compound; space group; system; functional; remark; result; experiment
K₂SeO₃; P3̄m1; -; PBEsol; -; "harmonic mean of the directional hole effective masses 3.405 m₀; C11 43.63 GPa; C12 30.51 GPa; C13 16.76 GPa; C33 38.42 GPa; C44 1.68 GPa"; -
Zr2PdSb3; P-4m2; -; HISS; -; atomic volume 22.1 Å³ per atom; -
Ti₂N; P3̄m1; -; LDA; without LO-TO splitting; ω_max(Γ) 609 1/cm; -
FeMoV₂; Fm3̄m; -; LDA; -; lowest zone-center optical phonon frequency (negative if imaginary) 229.2 1/cm; -
SnMgCuAgTe₄; I4̄; +2% axial strain in the [001] direction; r2SCAN; -; calculated VBM–CBM gap 0.31 eV; -
NaRbAsH; P3m1; -; PET-OMat-S (machine-learned potential); -; bulk elastic modulus 14 GPa; -
Zn₂MgSSe₂; Cm; -; r2SCAN+D3(BJ)-ATM; -; harmonic mean of the directional hole effective masses 0.436 m₀; -
SnCu₂Ag; I4̄m2; same cell size and shape as AgCu₂Al; r2SCAN; -; "300 K lattice-scattering resistivity in the basal plane 3.892 μΩ cm; 300 K lattice-scattering resistivity along c 3.894 μΩ cm; electron-phonon coupling constant λ 0.198; conduction-electron mean free path at 300 K 26.19 nm"; -
CsRbCaBrI3; Imm2; -; HSE06; -; heat of formation -1.88 eV/atom; -
YLaLi₂Te₄; P2/m; -; HSE06; -; calculated VBM–CBM gap 1.65 eV; -
SnNi₂Ta; Fm3̄m; -; PBEsol; -; atomic volume 14.3 Å³ per atom; -
GaInAlBSbAs₃; Pm; -; r2SCAN; -; heat of formation -0.18 eV/atom; -
CuNiSn4; R-3m; -; optPBE-vdW; -; atomic volume 22.3 Å³ per atom; -
NaCsS; P6̄m2; -; PBEsol; -; "lowest zone-center optical phonon frequency (negative if imaginary) 69.65 1/cm; lattice thermal conductivity at 300 K, averaged over x, y and z 1.112 W/m-K; phonon thermal conductivity κph in the plane normal to c at 300 K 1.323 W/m-K; lattice contribution to the c-axis thermal conductivity at 300 K 0.689 W/m-K; average lattice thermal conductivity of the isotopically pure crystal at 300 K 1.113 W/m-K; mean electronic dielectric constant ε∞ 3.916"; -
vacancy-ordered double perovskite Rb2SnCl6; Fm-3m; -; evGW0@r2SCAN; -; calculated VBM–CBM gap 5.77 eV; optical gap 4.42 eV (powder, diffuse reflectance)
BeTe; P4₂/mnm; -; LDA; -; atomic volume 22.5 Å³ per atom; -
ordered Mg₀.₂Zn₀.₈S₀.₈Se₀.₂; R3m; -; PBEsol; -; heat of formation -0.88 eV/atom; -
BiGa₂SbS₈; Cmmm; -; optB86b-vdW; -; electronic density of states near the Fermi level (within about 0.4 eV) 0.497 states/eV per atom; -
Rb2LiRhBr6; P-3m1; -; PET-OMAD-S (machine-learned potential); -; atomic volume 29.5 Å³ per atom; -
SbNO; P3₂; -; PBEsol; -; lowest zone-center optical phonon frequency (negative if imaginary) 105.3 1/cm; -
AuHf; P4/nmm; -; MS2; -; "electronic density of states near the Fermi level (within about 0.2 eV) 0.484 states/eV per atom; ⟨vF⟩ 5.110 10⁵ m/s"; -
Hf₂Ge; I4/mcm; +3% axial strain in the [100] direction; r2SCAN; doubtful; electronic density of states near the Fermi level (within about 0.2 eV) 0.309 states/eV per atom; -
PtLa₂; I4/mcm; same cell size and shape as La₂Ni; r2SCAN; -; "mean distance to the closest neighbouring atom 3.059 Å; mean bond length between the Pt site and its 10 nearest neighbours 3.100 Å"; -
ordered BaAl₀.₅In₁.₅Se₂Te₂; Pm; -; PBEsol+D3; doubtful: it includes the strain energy of another functional's geometry; heat of formation -0.89 eV/atom; -